Simulation summary

Crystal	Symmetry	Case	Functional	Remark	Result	lab value
ClI₂Zr	No. 40	Hf-for-Zr substitution (Hf_Zr), substituted fraction x = 1/8	r²SCAN+D3(BJ)	-	lattice constant a 6.331 angstrom; lattice parameter b 7.297 angstrom; unit-cell parameter c 12.40 angstrom; average distance from the impurity site to the 8 nearest atoms 2.861 angstrom; lattice volume change on a per-atom basis -0.133 %	-
M-type gadolinium orthotantalate	-	Ti-for-Gd substitution (Ti_Gd), substituted fraction x = 1/4	PBEsol	doubtful	lattice constant a 6.889 angstrom; lattice parameter b 10.94 angstrom; unit-cell parameter c 4.991 angstrom; average distance from the impurity site to the 8 nearest atoms 2.305 angstrom; lattice volume change on a per-atom basis -3.422 %	-
SrAu2Cu	R-3m	Ni substituting for Cu, 1 in 8	r²SCAN	-	lattice constant a 4.443 angstrom; unit-cell parameter c 15.88 angstrom; average distance from the impurity site to the 6 nearest atoms 2.620 angstrom; lattice volume change on a per-atom basis -0.224 %	-
As₂Ga₃Sb	No. 157	Te-for-As substitution (Te_As) (site 2 of 2), substituted fraction x = 1/12	r²SCAN	-	lattice constant a 7.183 angstrom; unit-cell parameter c 6.783 angstrom; average distance from the impurity site to the 4 nearest atoms 2.741 angstrom; lattice volume change on a per-atom basis 2.338 %	-
Pd₂Pt₉Ru	No. 123	Al-for-Pt substitution (Al_Pt) (site 1 of 4), substituted fraction x = 1/18	r²SCAN	-	lattice constant a 3.892 angstrom; unit-cell parameter c 11.86 angstrom; average distance from the impurity site to the 12 nearest atoms 2.718 angstrom; lattice volume change on a per-atom basis -0.515 %	-
Ag₄ClHg₂S₅Se₂Sn₂	No. 8	far configuration	r²SCAN	-	lattice constant a 15.02 angstrom; lattice parameter b 16.07 angstrom; unit-cell parameter c 8.395 angstrom; minimum distance between the two chlorine atoms 6.351 angstrom	-
dihafnium silicide (Hf₂Si)	No. 140	Ba-for-Hf substitution (Ba_Hf), substituted fraction x = 1/16	r²SCAN	-	lattice constant a 6.618 angstrom; unit-cell parameter c 5.223 angstrom; average distance from the impurity site to the 15 nearest atoms 3.281 angstrom; lattice volume change on a per-atom basis 3.224 %	-
AuBaScTe₃	No. 63	As-for-Te substitution (As_Te) (3-fold site), substituted fraction x = 1/18	r²SCAN	-	lattice constant a 4.346 angstrom; lattice parameter b 15.01 angstrom; unit-cell parameter c 11.21 angstrom; average distance from the impurity site to the 3 nearest atoms 2.641 angstrom; lattice volume change on a per-atom basis -0.914 %	-
stannite Cu2CdGeSe4	I-42m	Hf substituting for Cd, 1 in 4	r²SCAN	-	lattice constant a 5.794 angstrom; unit-cell parameter c 11.16 angstrom; average distance from the impurity site to the 4 nearest atoms 2.532 angstrom; lattice volume change on a per-atom basis 1.451 %	-
NaO₂Tl	No. 194	Pb-for-Na substitution (Pb_Na), substituted fraction x = 1/8	r²SCAN	-	lattice constant a 3.386 angstrom; unit-cell parameter c 11.38 angstrom; average distance from the impurity site to the 6 nearest atoms 2.524 angstrom; lattice volume change on a per-atom basis 3.262 %	-
MgPd₂Ti	No. 65	-	PBEsol	-	lattice constant a 4.101 angstrom; lattice parameter b 4.100 angstrom; unit-cell parameter c 7.292 angstrom; theoretical density 7.720 g/cm³; mean nearest-neighbor separation 2.728 angstrom; mean Ti–neighbor distance (8 nearest neighbors) 2.712 angstrom	-
InSbO3	R3m	-	HSE06	-	lattice constant a 5.950 angstrom; unit-cell parameter c 7.752 angstrom	-
Sc₃Te₄	No. 65	-	r²SCAN	-	lattice constant a 8.367 angstrom; lattice parameter b 11.56 angstrom; unit-cell parameter c 4.132 angstrom	-
LaZr4Se8	R-3m	Te substituting for Se (3-fold site), 1 in 16	r²SCAN	-	lattice constant a 7.618 angstrom; unit-cell parameter c 21.20 angstrom; average distance from the impurity site to the 3 nearest atoms 2.907 angstrom; lattice volume change on a per-atom basis 0.463 %	-
Ag₂HgSSnTe₃	No. 8	-	r²SCAN	-	lattice constant a 8.823 angstrom; lattice parameter b 9.000 angstrom; unit-cell parameter c 7.674 angstrom; theoretical density 6.293 g/cm³; mean nearest-neighbor separation 2.630 angstrom; mean S–neighbor distance (4 nearest neighbors) 2.562 angstrom	-
Cs2BaZn2S4	C2/m	-	HSE06	-	lattice constant a 16.59 angstrom; lattice parameter b 4.212 angstrom; unit-cell parameter c 8.538 angstrom; theoretical density 4.004 g/cm³; mean nearest-neighbor separation 2.674 angstrom; lattice angle β of the conventional cell 112.9 °	-
Ag₂CuPS₄	No. 82	-	r²SCAN	-	lattice constant a 5.637 angstrom; unit-cell parameter c 10.00 angstrom; theoretical density 4.582 g/cm³; mean nearest-neighbor separation 2.218 angstrom; minimum distance between any two atoms 2.066 angstrom	-
scheelite strontium tungsten oxide	-	Hf-for-W substitution (Hf_W), 12.5% Hf substitution	r²SCAN	-	lattice constant a 5.453 angstrom; unit-cell parameter c 11.91 angstrom; average distance from the impurity site to the 4 nearest atoms 1.961 angstrom; lattice volume change on a per-atom basis 0.574 %	-
H₂LiNaS₂	No. 5	I-for-S substitution (I_S), substituted fraction x = 1/8	r²SCAN	-	lattice constant a 5.818 angstrom; lattice parameter b 5.810 angstrom; unit-cell parameter c 6.786 angstrom; mean distance between the dopant and the closest atom 2.470 angstrom; lattice volume change on a per-atom basis 3.796 %	-
BeSe₂Zn	No. 33	-	HSE06	-	lattice constant a 6.594 angstrom; lattice parameter b 7.667 angstrom; unit-cell parameter c 6.289 angstrom	-
VRh3	Pm-3m	Si substituting for V, 1 in 8	r²SCAN	-	lattice constant a 3.771 angstrom; average distance from the impurity site to the 12 nearest atoms 2.677 angstrom; lattice volume change on a per-atom basis -0.185 %	-
Ti7Al	Fm-3m	Si substituting for Al, 1 in 4	r²SCAN	-	lattice constant a 8.140 angstrom; average distance from the impurity site to the 12 nearest atoms 2.821 angstrom; lattice volume change on a per-atom basis -0.947 %	-
K₄N₆O₁₂Ru	No. 148	-	r²SCAN	-	lattice constant a 7.411 angstrom; unit-cell parameter c 22.30 angstrom	a = 7.567, c = 22.206 Å (diffraction)
AgAu₂CuSn₂	No. 12	In-for-Ag substitution (In_Ag), substituted fraction x = 1/6	PBEsol	-	lattice constant a 5.788 angstrom; lattice parameter b 13.22 angstrom; unit-cell parameter c 6.006 angstrom; average distance from the impurity site to the 12 nearest atoms 2.991 angstrom; lattice volume change on a per-atom basis 1.846 %	-
Sc4FeGa3	P4/mmm	-	r²SCAN	-	lattice constant a 3.235 angstrom; unit-cell parameter c 13.51 angstrom; theoretical density 5.224 g/cm³; mean nearest-neighbor separation 2.821 angstrom; minimum distance between any two atoms 2.713 angstrom	-
filled beta-manganese Co₂Mo₃N	-	-	r²SCAN	-	lattice constant a 6.637 angstrom	a = 6.665 Å (diffraction)
alpha-PbO2-type germanium(IV) oxide	No. 60	Na-for-Ge substitution (Na_Ge), substituted fraction x = 1/16	r²SCAN	-	lattice constant a 4.321 angstrom; lattice parameter b 5.423 angstrom; unit-cell parameter c 4.806 angstrom; average distance from the impurity site to the 6 nearest atoms 2.102 angstrom; lattice volume change on a per-atom basis 2.823 %	-
β-divanadium pentoxide	-	Ag-for-vanadium substitution (Ag_V) (4-fold site), substituted fraction x = 1/8	r²SCAN+D3(BJ)	-	lattice constant a 6.325 angstrom; lattice parameter b 3.465 angstrom; unit-cell parameter c 7.904 angstrom; average distance from the impurity site to the 4 nearest atoms 2.007 angstrom; lattice volume change on a per-atom basis 10.27 %	-
Ba₂O₉SrTi₃	No. 35	-	r²SCAN	-	lattice constant a 5.605 angstrom; lattice parameter b 16.80 angstrom; unit-cell parameter c 4.016 angstrom	-
AlCrFeHf	No. 216	Zn-for-Fe substitution (Zn_Fe), substituted fraction x = 1/8	r²SCAN	-	lattice constant a 6.198 angstrom; average distance from the impurity site to the 8 nearest atoms 2.763 angstrom; lattice volume change on a per-atom basis 1.193 %	-
MoSc₂Si₂	No. 127	-	r²SCAN	-	lattice constant a 6.684 angstrom; unit-cell parameter c 3.841 angstrom	-
Al₃Ru₂	No. 139	Li-for-Ru substitution (Li_Ru), 5.56% Li substitution	r²SCAN	-	lattice constant a 3.077 angstrom; unit-cell parameter c 14.34 angstrom; average distance from the impurity site to the 14 nearest atoms 2.801 angstrom; lattice volume change on a per-atom basis 0.388 %	-